First-principles data

Compound & Space group & Method & Volume [Å³/atom] & measured \\
\hline
Sr$_2$FeCrAsO$_3$ & P4/nmm, no. 129 & r²SCAN & 15.3 & - \\
KPrO$_2$ & R$\bar{3}$m, no. 166 & r²SCAN & 18.2 & volume = 17.83 Å³/atom (diffraction) \\
Bi$_3$SbSe$_3$ & P2$_1$/m, no. 11 & r²SCAN+rVV10 & 32.0 & - \\
Cs$_2$ZrAs$_2$O$_8$ & Pnma, no. 62 & r²SCAN & 21.4 & - \\